## S7SeZn8 [P3m1, No. 156], +2% uniaxial strain along [0001]
LDA results
theoretical band gap: 1.43 eV

## barium tin oxide (Ba3SnO4), two-dimensional (2D) nanosheet, +2% uniaxial strain along a shortest lattice vector, other dimensions held
CHGNet 0.3.0 (machine-learned potential) results
remark: doubtful: it relaxed to a cell whose proportions differ from the given one's by over 8%
energy relative to the unstrained cell: 1.181 meV/atom
uniaxial stress, positive in tension: 0.294 N/m

## AgCdVO4 [Pnma]
PBE results
electron effective mass: 0.92 electron masses

## Ba2RuNbO6 [P4/mmm]
PBEsol results
density of states within about 0.2 eV of the Fermi level: 0.310 states/eV per atom
largest spin moment on one atom: 0.786 μB

## Ag2In2SSe3 [C2], -0.75% uniaxial strain along [100]
LDA results
longest distance from S to its first shell of neighbours: 2.480 Å
mean transverse strain: 0.297 %

## KAlZr2O6 [Amm2], started as Amm2
r2SCAN results
theoretical smallest direct gap: 3.941 eV

## GeO8Si3 [P3, No. 143], -1.5% biaxial strain in the (0001) plane, other dimensions held
PET-OMAD-S (machine-learned potential) results
energy relative to the unstrained cell: 1.575 meV/atom
mean in-plane stress, positive in tension: -1.071 GPa

## manganese gallium nitride [Pm-3m, No. 221]
SevenNet-0 (machine-learned potential) results
volume: 10.8 Å³ per atom
expt.: volume = 11.85 Å³/atom (diffraction)

## manganese nickel germanide (Mn3Ni4Ge4) [Immm, No. 71]
PBE results
largest spin moment on one atom: 3.500 μB

## hafnium zirconium oxide (Hf3Zr2O10) [I4/mmm, No. 139]
r2SCAN results
lattice constant a: 3.575 Å
lattice constant c: 25.29 Å
density: 9.019 g/cm³
mean distance to the nearest neighbour: 2.186 Å
shortest distance from Hf to its first shell of neighbours: 2.183 Å
longest distance from Hf to its first shell of neighbours: 2.185 Å

## CsCl-type ruthenium aluminide, at 5 GPa
PBE results
theoretical band gap: 0.00 eV
expt.: RuAl (Pm-3m) at ambient pressure: band gap = 0 eV (metallic, no gap)

## intermetallic LuYCu6 [R-3m, No. 166]
PBEsol results
density: 8.334 g/cm³
mean distance to the nearest neighbour: 2.516 Å
lattice constant a: 4.125 Å
lattice constant c: 26.17 Å
mean distance from the Cu site to its first shell of neighbours: 2.798 Å

## ZnAl2P2I2 [C2], +1% biaxial strain in the (001) plane
PBE results
hole mass (harmonic mean over directions): 0.769 m_e
energy relative to the unstrained cell: 1.283 meV/atom
mean in-plane stress, positive in tension: 0.746 GPa

## titanium rhenium selenide (TiReSe4) [P-6m2, No. 187]
LDA results
density of states within about 0.2 eV of the Fermi level: 0.753 states/eV per atom
largest spin moment on one atom: 0.000 μB

## Ba2H3NO6 [P-62m, No. 189]
HSE06 results
theoretical smallest direct gap: 4.552 eV

## MoSSe, two-dimensional (2D) nanosheet, -0.8% uniaxial strain in its plane, at right angles to a shortest lattice vector
PBE results
remark: doubtful
ionization energy: 6.03 eV